Simulation summary

At the r²SCAN+U level, Ni3HfO5 (Cmcm) shows a cell volume per atom of 9.8 Å³/atom.
At the DFT-HSE06 level, Cs2 Fe2 Hf1 O11 P2 (R3, rhombohedral) shows a cell volume per atom of 17.3 Å³/atom.
At the DFT-r2SCAN level, Ni3 Sn4 (C2/m, monoclinic) shows a cell volume per atom of 17.7 Å³/atom. Measurements on it find a volume of 17.86 Å³/atom (diffraction).
At the DFT-r2SCAN level, Si1 Sn1 Ti1 (P2₁/m, monoclinic) shows a cell volume per atom of 19.2 Å³/atom.
According to DFT-r2SCAN, Cd2AuGaS4 (I-42m) has a cell volume per atom of 23.2 Å³/atom.
According to r²SCAN+U+rVV10, Bi1 Co1 Ge1 O5 (Pm, monoclinic) has a cell volume per atom of 11.7 Å³/atom.
According to r²SCAN+rVV10, Cr1 Hf1 O7 Ti1 (Pbcm, orthorhombic) has a cell volume per atom of 13.1 Å³/atom.
At the r²SCAN+rVV10 level, S5 Sb1 Sc1 Sn1 (P2₁/m, monoclinic) shows a cell volume per atom of 23.7 Å³/atom.
At the DFT-r2SCAN level, CuZr2N3 (Pnma) (no spin) shows a cell volume per atom of 12.0 Å³/atom.
According to r²SCAN+U, Co2 O6 Sr3 (Cmce, orthorhombic) has a cell volume per atom of 13.7 Å³/atom.
At the DFT-r2SCAN level, Al2 O7 Si2 (P-1, triclinic) shows a cell volume per atom of 8.2 Å³/atom.
At the r²SCAN+rVV10 level, Br4 Cu1 In1 Xe1 (R3c, rhombohedral) shows a cell volume per atom of 34.9 Å³/atom.
According to r²SCAN+rVV10, BeGaSiP3 (I-42d) has a cell volume per atom of 17.7 Å³/atom.
At the r²SCAN+rVV10 level, Ge1 La1 O6 P1 (P2/c, monoclinic) shows a cell volume per atom of 12.1 Å³/atom.
According to r²SCAN+U, Ir3 O20 Ru2 Si2 Ti3 (Cmm2, orthorhombic) has a cell volume per atom of 10.0 Å³/atom.
At the r²SCAN+rVV10 level, Sr1 Te4 Y2 (C2/m, monoclinic) shows a cell volume per atom of 36.5 Å³/atom.
According to DFT-r2SCAN, Ag2 Tc1 Zn1 (P4/nmm, tetragonal) has a cell volume per atom of 15.7 Å³/atom.
According to r²SCAN+rVV10, Bi3 Sb1 Tl4 (P-43m, cubic) has a cell volume per atom of 39.3 Å³/atom.
At the DFT-r2SCAN level, As1 Na1 O5 Ru1 (C2/c, monoclinic) shows a cell volume per atom of 11.9 Å³/atom.
At the DFT-r2SCAN level, Bi3 Ca3 Rh1 (C2/m, monoclinic) shows a cell volume per atom of 28.5 Å³/atom.
According to r²SCAN+rVV10, Nb5 Se8 (C2/m, monoclinic) has a cell volume per atom of 20.8 Å³/atom.
According to DFT-r2SCAN, Ba2PdMoTe4 (P1) has a cell volume per atom of 33.7 Å³/atom.
According to DFT-r2SCAN, Ga1 La1 O6 W1 (P2/c, monoclinic) has a cell volume per atom of 13.7 Å³/atom.
At the DFT-r2SCAN level, Ca1 N2 V1 (R-3m, rhombohedral) shows a cell volume per atom of 10.9 Å³/atom.